formula, space group, system, method, remark, volume [Å³ per atom], measured
intermetallic KCuIn, "F-43m, no. 216", -, SevenNet-0 (machine-learned potential), -, 29.7, -
ordered Cd0.25Zn0.75O, "Pm, no. 6", +1% uniaxial strain along [010], MACE-MPA-0 (machine-learned potential), -, 13.5, -
Mg2GeSiAs4, "I-4, no. 82", at 10 GPa, DFT-PBEsol, -, 20.0, -
intermetallic Fe2PtPdNi8, "P2/m, no. 10", +2% biaxial strain in the (001) plane, PET-OMat-S (machine-learned potential), -, 12.1, -
barium iron niobate (Ba2FeNbO6), "P4/mmm, no. 123", -, r2SCAN+rVV10, not the ground state, 13.3, -
hexagonal cadmium selenide, -, -, PBE+D3(BJ), -, 28.4, volume 28.05 Å³/atom (diffraction)
ZrScInC, P-6m2, -, DFT-r2SCAN, -, 18.5, -
CrNbC2, R-3m, -, DFT-PBE, -, 10.0, -
ordered Si0.5Ge0.5, "P-6m2, no. 187", -0.5% biaxial strain in the (10-10) plane, MS2, -, 21.2, -
intermetallic CoNi3Al4, "P4/mmm, no. 123", -, EAM (force field), -, 13.3, -
AlB3N4, Imm2, at 1 GPa, GFN1-xTB (tight binding), -, 10.7, -
PtCuAl2, P2/m, -, MACE-MPA-0 (machine-learned potential), -, 14.3, -
InGa4AlAs6 (indium gallium aluminum arsenide), "P3m1, no. 156", -, SevenNet-l3i5 (machine-learned potential), -, 24.8, -
tantalum diboride (TaB2), "P6_3/mmc, no. 194", -, DFT-PBE, -, 9.8, TaB2 (P6/mmm): volume 8.81 Å³/atom (diffraction)
ordered Ga0.5Al0.5P, "P-4m2, no. 115", -, rSCAN, -, 20.5, -
ordered InP0.5As0.5, "P3m1, no. 156", P3m1 order with 25% unlike pairs, GFN1-xTB (tight binding), -, 27.3, -
ordered Si0.5Ge0.25Sn0.25, "Pmma, no. 51", +1.6% uniaxial strain along [100], DFT (LDA), -, 23.5, -
ordered Mg0.75Zn0.25O, "Pmm2, no. 25", -0.75% biaxial strain in the (010) plane, PET-OMat-S (machine-learned potential), -, 11.4, -
PdRu3Ge4 (palladium ruthenium germanide), "Pm, no. 6", -, DFT-PBEsol, -, 14.8, -
PbSi2 (lead silicide), "P3m1, no. 156", -, DFT-PBE, -, 26.3, -
ordered CoGa0.5Al0.5, "P4/mmm, no. 123", +1% uniaxial strain along [110], DFT-PBEsol, -, 11.4, -
intermetallic Co5Pd, "P-3m1, no. 164", -0.8% uniaxial strain along [1-100], DFT-PBEsol, -, 11.2, -
Ge3As4, "P31c, no. 159", -, MACE-MPA-0 (machine-learned potential), -, 25.3, -
marcasite-type ruthenium diantimonide, -, +2.4% biaxial strain in the (001) plane, vdW-DF-C09, -, 22.4, unstrained RuSb2 (Pnnm): volume 21.05 Å³/atom (diffraction)
alpha-ThSi2-type calcium disilicide, -, -, PET-MAD-S 1.6 (machine-learned potential), -, 20.5, CaSi2 (P-3m1): volume 22.25 Å³/atom (diffraction)
CrZrO3 (chromium zirconium oxide), "Pnma, no. 62", -, DFT-r2SCAN, not the ground state, 11.9, -
intermetallic TiMn5Sn2, "Amm2, no. 38", +1.5% biaxial strain in the (100) plane, DFT-PBE, doubtful, 14.9, -
CaNdZnTaO6, F-43m, -, DFT-PBE, -, 12.8, -
MgFe2O4, Fd-3m, -, MACE-MPA-0 (machine-learned potential), not the ground state, 11.4, volume 10.43 Å³/atom (diffraction)
lithium bismuthate (LiBiO3), "C2/c, no. 15", -, DFT-PBE, -, 14.2, -
ordered Cd0.2Zn0.8S, "R3m, no. 160", +2.4% biaxial strain in the (0001) plane, Stillinger-Weber (force field), -, 21.3, -
intermetallic Ni3AgCu2Sn2, "Pmm2, no. 25", +3.6% biaxial strain in the (001) plane, PET-OMat-S (machine-learned potential), -, 14.8, -